Computed values

Formula, Functional, Atomic volume [Å^3/atom], observed
molybdomenite (O₃PbSe), r2SCAN+rVV10, 16, volume = 15.93 Å³/atom (diffraction)